First-principles data

Within DFT-PBEsol, hexagonal Co4InBi [P-6m2, No. 187] (P = 12 GPa) is found to have a theoretical energy gap of 0.00 eV.
hexagonal MoPBr [P-6m2, No. 187] was studied in optB88-vdW, where its theoretical energy gap equals 0.00 eV.
Within DFT-HSE06, a sheet of SnGeSe2 (+4% biaxial strain in its plane) is found to have a theoretical energy gap of 1.70 eV.
Within DFT (LDA), tetragonal MgGeO2 [P4/nmm, No. 129] is found to have a theoretical energy gap of 1.35 eV.
trigonal ScYN2 [P3m1, No. 156] was studied in LDA (VWN), where its theoretical energy gap equals 0.00 eV.
Within DFT-PBEsol, orthorhombic Cr3Fe3Ga2 [Amm2, No. 38] is found to have a theoretical energy gap of 0.00 eV.
Within DFT-PBEsol, orthorhombic FeCoNi [Imm2, No. 44] (ε = +2% along [100], all other strain components zero) is found to have a theoretical energy gap of 0.00 eV.
Within rVV10, hexagonal GaSe [P-6m2, No. 187] is found to have a theoretical energy gap of 0.62 eV. Experimentally, it has a band gap of 2.0 eV (300 K).